First-principles data

Measurements on AgBiSe2 (P-3m1) find a band gap of 0.6 eV (at an unstated temperature). When orthorhombic AgBiSe2 (silver bismuth selenide) [Fdd2] is calculated with r²SCAN+SOC, the electronic band gap at the r2SCAN+SOC level is 0.00 eV.